Computed values

- Hf2TiSnS8 (C2/m), two-dimensional crystal, 2 layers: rVV10 average electron effective mass 0.39 m_0
- Co2Pt2Ni3 (C2/m): HSE (remark: doubtful: the run may have ended in a false, metastable or unconverged electronic or spin state) net magnetization 0.99 μ_B/atom
- SrMoF6 (I4/m): r²SCAN (remark: doubtful: the average over energy may be far from the value at the Fermi level itself, and can even change the other way) electronic density of states near the Fermi level (within about 0.2 eV) 0.973 states/eV per atom
- V2S (P4/nmm): HSE06+D3(BJ) theoretical band-gap energy 0.00 eV
- La4SnSb2 (I-42d), indium-on-tin substitution, 1 in 4: GGA-PBEsol energy of substitution 0.96 eV
- BaVSn2F8 (P-1): GGA-PBEsol net magnetization 0.25 μ_B/atom
- TaPtGe (P21/m): GGA-PBEsol V/N 15.9 Å^3/atom
- PdAuSn (I4mm): GGA-PBEsol min. optical phonon freq. at Γ (imag. as negative) 95.56 cm-1
- Al8P6AsSb (Amm2), neutral interstitial hydrogen atom, 32-atom cell, from the pure elements: HSE (remark: doubtful: it includes the strain energy of another functional's geometry) formation energy E_f 2.18 eV
- TiRhCu4 (F-43m): HSE electronic density of states near the Fermi level (within about 0.4 eV) 0.522 states/eV per atom
- Heusler HfNi2Al, (110) surface plane, 8.5 Å film: GGA-PBEsol theoretical band-gap energy 0.00 eV; vs experiment: bulk HfNi2Al (Fm-3m): band gap 0 eV (a metal, no gap)
- K2TeBr4I2 (C2/m), (001) surface, 6.4 Å film: GAM (remark: doubtful: it includes the strain energy of another functional's geometry) surface formation energy 0.07 J/m^2